We ran r2SCAN on Ba2HfOF6 (Cmcm) and found that its mean atomic volume is 15.2 Å³/atom.
When PtHgO2 (C2/m) is calculated with r2SCAN+rVV10, the mean atomic volume is 14.6 Å³/atom.
When MoBe2ZnN4 (P21) is calculated with r2SCAN, the mean atomic volume is 9.8 Å³/atom.
When Zr5Si3 (I4/mcm) is calculated with r2SCAN, the mean atomic volume is 19.0 Å³/atom. Experiment gives Zr5Si3 (P63/mcm) a volume of 18.71 Å³/atom (diffraction).
When Ni6MnGe4Si2 (P6/mmm) is calculated with PBE, the mean atomic volume is 12.9 Å³/atom.
We ran r2SCAN+rVV10 on cubic double perovskite RuCrSr2O6 and found that its mean atomic volume is 11.6 Å³/atom.
We ran vdW-DF-cx on PaSr2N2 (P-3m1) and found that its mean atomic volume is 21.6 Å³/atom.
We ran r2SCAN+rVV10 on Au2HgS2 (P212121) and found that its mean atomic volume is 22.8 Å³/atom.